Simulation summary

Within r²SCAN, In substituting for Ru (site 1 of 2) in 9R-barium ruthenate in R-3m (1 in 6) is found to have a cell parameter a of 5.765 Å, a cell length c of 22.08 Å, an average distance from the dopant site to its 6 nearest neighbors of 2.158 Å and a relative variation of the volume per atom of 2.927 %. CsRbTlSb in Imm2 was studied in GGA-PBEsol, where its B_0 equals 13 GPa. Within HSE, NbVO5 in P4/nmm is found to have a theoretical widest gap in the density of states around E_F of 3.048 eV and a theoretical electronic gap between occupied and empty levels of 3.048 eV. Na2ZnSnS4 in I-42m was studied in GGA-PBEsol, where its ε(0) equals 7.5. Au substituting for Zn (next to 4 Ag and 8 Zn) in Ag4Zn5 in I4/mmm (1 in 15) was studied in GGA-PBEsol (remark: doubtful), where its N(E) within ~0.4 eV of E_F equals 0.257 states/eV per atom. A neutral W-on-Nb antisite in Nb3W in R-3m (32-atom cell, Nb-rich) was studied in r²SCAN, where its defect formation enthalpy ΔH_f equals -0.05 eV. Within optB88-vdW, Pb substituting for Bi (site 1 of 2) in Ca8Bi5S in I-4 (1 in 10) (remark: doubtful: it includes the strain energy of another functional's geometry) is found to have an energy of substitution of 1.20 eV. Mg4Sc6HfZr in I4/mmm was studied in HSE, where its N(E) within ~0.4 eV of E_F equals 0.721 states/eV per atom, its isotropic shear modulus μ (Hill approximation) equals 38.50 GPa, its VRH Young's modulus equals 94.49 GPa, its ΔH_mix relative to Mg2Sc3Hf (P4/mmm) and Mg2Sc3Zr (P4/mmm) equals 0.133 meV atom⁻¹, its Poisson's ratio (Voigt–Reuss–Hill average) equals 0.227 and its longitudinal wave velocity of the polycrystalline aggregate equals 5.411 km s⁻¹. A neutral Fe vacancy in FePdNi in I4mm (27-atom cell) was studied in r2SCAN+rVV10, where its N(E) within ~0.4 eV of E_F equals 0.715 states/eV per atom, its spin polarisation of the electronic states near the Fermi level equals -57.04 %, its total spin magnetic moment of the cell equals 34.36 Bohr magnetons and its maximum local spin moment equals 3.289 Bohr magnetons. Neutral antisite Al on the Fe sublattice (next to 1 Al, 9 Fe and 4 Ga) in Fe6Ga2Al in C2/m (27-atom cell) was studied in BEEF-vdW, where its N(E) within ~0.4 eV of E_F equals 0.635 states/eV per atom, its spin polarisation of the electronic states near the Fermi level equals -36.15 %, its total spin magnetic moment of the cell equals 38.37 Bohr magnetons and its maximum local spin moment equals 2.430 Bohr magnetons. In the lab, undoped ZnSnO3 (R-3) shows an optical gap of 3.7 eV (at an unstated temperature, by optical absorption). Be substituting for Zn in ilmenite-type zinc metastannate in R-3 (1 in 8) was studied in PBE0, where its theoretical widest gap in the density of states around E_F equals 4.228 eV and its theoretical electronic gap between occupied and empty levels equals 4.228 eV. Measurements on GaS (R-3m) find a = 3.605, c = 23.45 Å (3-layer polytype, powder X-ray diffraction). GaS (gallium(II) sulfide) in R-3m was studied in r2SCAN+D3(BJ), where its cell parameter a equals 3.586 Å and its cell length c equals 23.21 Å. RbNaZnS2 in C2/c was studied in HSE, where its E_form equals -1.12 eV per atom. Within HSE, TiRu5Al4 in P4/mmm is found to have a N(E) within ~0.2 eV of E_F of 0.540 states/eV per atom. Within GGA-PBEsol, Sb substituting for S in a sheet of SnSSe (1 in 12) is found to have a total spin magnetic moment of the cell of 1 Bohr magnetons and a maximum local spin moment of 0.237 Bohr magnetons. Within SCAN, ordered Cd0.2Zn0.8O in I-4 (remark: doubtful: it includes the strain energy of another functional's geometry) is found to have an E_form of -1.54 eV per atom.